Computed values

MACE-MPA-0+D3(BJ) (machine-learned potential) run on AsBi3O3S5Sb3 in Cmm2, No. 35, intermediate pair finished: pair interaction energy E_int (negative values indicate attraction) = 0.914 eV
r2SCAN run on Mn-Pd compound MnPd4 in I4/m, No. 87, (001) surface plane, 5.9-Å-thick slab (remark: not the ground state) finished: electronic density of states near the Fermi level (within about 0.2 eV) = 0.909 states/eV per atom, spin polarization near E_F = -1.69 %, max. atomic spin moment m_s = 4.413 μB
r²SCAN+SOC run on Sc4FeBi in C2/c, (001) surface, 5.2 Å film finished: vacuum work function = 3.12 eV
HSE06 run on hafnia in Pbcn, No. 60 finished: calculated E_gap = 6.41 eV [measured: HfO2 (monoclinic, P21/c): band gap 5.8 eV]
PBEsol run on Y-Ru-In compound Y3Ru2In in P4/mmm, No. 123, (110) surface plane, 9.7-Å-thick slab finished: γ_surf = 1.45 J m-2
HLE17 run on tantalum niobium vanadium nitride (TaNbVN3) in P3m1, No. 156, C_N center (next to 3 Nb and 3 Ta), C doping level: 16.7% finished: electronic density of states near the Fermi level (within about 0.4 eV) = 0.351 states/eV per atom
GW (G0W0 from HSE06) run on LiNaO4Se in I-4, No. 82 finished: calculated largest gap near E_F = 8.230 eV, calculated highest occupied to lowest unoccupied eigenvalue gap = 8.230 eV
HSE06 run on AsGa4NP2 in Cm, No. 8, Se_P center (site 2 of 2), 1 out of 8 finished: substitution energy = 0.25 eV
PBEsol run on iron aluminum silicide (Fe3Al2Si3) in P-1, No. 2, W_Al center (15-fold site), 1 out of 8 finished: calculated highest occupied to lowest unoccupied eigenvalue gap = 0.068 eV
r²SCAN+D3(BJ) run on ZrSnS3Se in Pmn21, sheet, 1 layer finished: ΔE_f = -1.05 eV/atom
r2SCAN run on (010)-oriented iron(II) pyrophosphate surface in P2_1/c, No. 14, 4.9-Å-thick slab finished: max. atomic spin moment m_s = 3.508 μB
PBEsol run on indium aluminum nitride (InAl3N4) in P2_1, No. 4, C_N center (site 1 of 4), 1 out of 16 finished: calculated largest gap near E_F = 1.939 eV, calculated highest occupied to lowest unoccupied eigenvalue gap = 0.186 eV
r2SCAN run on cubic CaSiO3 perovskite in Pm-3m, Y substituting for Ca, 12.5% Y finished: calculated highest occupied to lowest unoccupied eigenvalue gap = 0.000 eV
HSE06 run on hafnium zirconium nitride (HfZrN2) in P-6m2, No. 187, V_N^× center, 48-atom simulation cell, with respect to the elemental phases (remark: doubtful: it includes the strain energy of another functional's geometry) finished: E_form = 3.46 eV
r2SCAN run on strontium calcium zinc oxide (SrCa2ZnO4) in Cmcm, No. 63, Hg_Zn center, 1 out of 4 finished: lattice parameter a = 3.406 Å, b = 11.53 Å, c-axis length = 11.81 Å, ⟨d⟩ from the doped site to its 4 NNs = 2.204 Å, volume change per atom = 2.903 %
PET-MAD-S 1.6 (machine-learned potential) run on Rb2Na2MgCd3Bi4 in Fmm2 finished: aggregate shear-wave velocity V_S = 1.357 km/s, θ_D^el = 139.0 K
r2SCAN run on AgBiBrCs2I5 in I4mm, No. 107 finished: volume = 43.4 A^3/atom
SG4 run on Ti-Re compound Ti5Re3 in Pmm2, No. 25 finished: ΔE_f = -0.23 eV/atom
r2SCAN run on Sr-Zn-Al compound Sr3Zn3Al in P-1, No. 2, V_Zn^× center (next to 2 Zn), 28 atoms per supercell finished: electronic density of states near the Fermi level (within about 0.4 eV) = 0.662 states/eV per atom
rev-vdW-DF2 run on Au-Zn-Al compound Au5Zn2Al2 in C2/m, No. 12, (110) surface plane, 8.2-Å-thick slab (remark: doubtful: it includes the strain energy of another functional's geometry) finished: γ_surf = 1.03 J m-2
PET-OMat-S (machine-learned potential) run on Ti-Au compound TiAu2 in I4/mmm, No. 139 finished: volume = 17.1 A^3/atom [measured: volume 16.74 Å³/atom (diffraction)]
HSE06 run on Fe-Co compound Fe2Co3 in I4/mmm, No. 139, Ir_Co center (8-fold site), 1 out of 15 (remark: doubtful: it includes the strain energy of another functional's geometry) finished: substitution energy = -0.05 eV
r²SCAN+D3(BJ) run on Hf3SSe9Zr2 in P3m1, No. 156, Bi_Se center (site 1 of 9), 1 out of 36 (remark: doubtful: the moment doesn't fit the electron count, so bands are partly filled on this k-mesh) finished: total magnetic moment per cell = 0.556 μB, max. atomic spin moment m_s = 0.198 μB
HSE06 run on Cs2K2P3SbZn4 in Cm, No. 8 finished: calculated E_gap = 0.82 eV